Simulation summary

GGA-PBE predicts that NbW2CN2 in Cm (under biaxial strain of +0.75% in the (001) plane) has a calculated band gap E_g of 0.00 eV.
GW (G0W0 from PBE) gives ScInN2 in P3m1 a calculated band gap E_g of 2.27 eV.
DFT-LDA gives Hg2ZnTe3 in C2 (uniaxial strain ε = +0.5% along [100]) an electron band mass of 0.23 mₑ.
PBE+D3(BJ) gives SnPtTe4 in P2/m an atomic volume of 26.9 Å³ per atom.
DFT-LDA gives a sheet of ZrCl (remark: without LO-TO splitting) an ω_max(Γ) of 313 cm^-1.
GGA-PBE predicts that alpha-NaOH in Cmcm has a lattice parameter a of 3.436 Å, a b of 11.47 Å, a cell length c of 3.421 Å, a density of 1.971 g/cm³, an average nearest-neighbor distance of 1.426 Å and a minimum first-shell distance around O of 0.973 Å. When it is measured, a = 3.404 Å (alpha, orthorhombic, 300 K, Cmcm setting, synchrotron powder X-ray diffraction, on the paper's own axes) and the density is 2.03 g/cm³.
GGA-PBEsol gives cubic perovskite PbSnO3 in Pm-3m a calculated band gap E_g of 1.37 eV. In experiments on PbSnO3 (Fd-3m), the band gap is 2.8 eV (powder, UV-vis diffuse reflectance).
PW91 predicts that a sheet of Ge2P2Te (under an in-plane biaxial strain of +1.2%) (remark: doubtful) has an electronic density of states near the Fermi level (within about 0.2 eV) of 0.400 states/eV per atom.
GGA-PBE predicts that InGaZnO4 in R3m (under biaxial strain of +2.4% in the (0001) plane) has a lattice parameter a of 3.437 Å, a cell length c of 25.51 Å, a density of 5.993 g/cm³, an average nearest-neighbor distance of 2.014 Å, a minimum first-shell distance around In of 2.235 Å and a longest center-to-vertex distance in the In coordination polyhedron of 2.245 Å. In experiments on InGaZnO4 (R-3m), the density is 6.1 g/cm³ (single crystal, epitaxial film, X-ray reflectivity).
GGA-PBE predicts that MgSnN2 in P3m1 (remark: doubtful) has a second-order elastic constant C44 of 48.77 GPa, a Poisson's ratio ν_H in the Hill approximation of 0.287, a longitudinal sound speed in the polycrystalline material of 6.208 km s⁻¹, an aggregate shear-wave velocity V_S of 3.394 km s⁻¹ and a Debye temperature from elastic constants of 462.6 K.
PBE0 predicts that In3P2As in P3m1 (+2% biaxial strain in the (0001) plane, other dimensions held) has a calculated band gap E_g of 1.66 eV.
r²SCAN predicts that Ba2Ta2O7 in Imma (ε_biax = +2.25% in the (010) plane, all other strains zero) has an average nearest-neighbor distance of 2.108 Å, a minimum first-shell distance around Ta of 1.950 Å and a longest center-to-vertex distance in the Ta coordination polyhedron of 2.066 Å.